DFT results

hybrid DFT (HSE06) run on sodium aluminum titanium oxide Na₂Al₂Ti₃O₉ (space group P-3m1) finished: calculated min. direct gap = 0.98 eV
hybrid DFT (HSE06) run on In2AlClF4 (space group P4/mmm) finished: calculated min. direct gap = 2.78 eV
DFT (r2SCAN) run on potassium gold sulfide KAuS₂ (space group Pmmm), spin-unpolarized finished: calculated min. direct gap = 1.14 eV
r2SCAN+U run on cesium iron molybdenum oxide CsFeMo₂O₈ (space group C2/m) finished: calculated min. direct gap = 2.99 eV
hybrid DFT (HSE06) run on potassium silver tantalum sulfide KAg₂TaS₄ (space group I-42m) finished: calculated min. direct gap = 1.57 eV
r2SCAN+rVV10 run on sodium actinium telluride NaAcTe₂ (space group Fm-3m) finished: calculated min. direct gap = 0.97 eV
hybrid DFT (HSE06) run on Rb2TaSbO6 (space group Fm-3m) finished: calculated min. direct gap = 3.98 eV
hybrid DFT (HSE06) run on Pb₂InBr₃Cl₂ (space group I4cm) finished: calculated min. direct gap = 3.41 eV
DFT (r2SCAN) run on beta-CdP₂O₆ finished: calculated min. direct gap = 4.59 eV
hybrid DFT (HSE06) run on tetragonal TlSe finished: calculated min. direct gap = 1.29 eV, mass density = 7.95 g/cm3; vs experiment: smallest direct gap 0.99 eV (in the basal plane, polarised optical measurement), density 8.2 g/cm³ (tetragonal)
r2SCAN+rVV10 run on yttrium palladium telluride Y₂Pd₃Te₃ (space group Imm2) finished: calculated min. direct gap = 0.81 eV
r2SCANh run on CaThH6 (space group P4/mmm) finished: calculated min. direct gap = 0.98 eV, mass density = 6.01 g/cm3, decomposition energy (negative if stable) = 29 meV/atom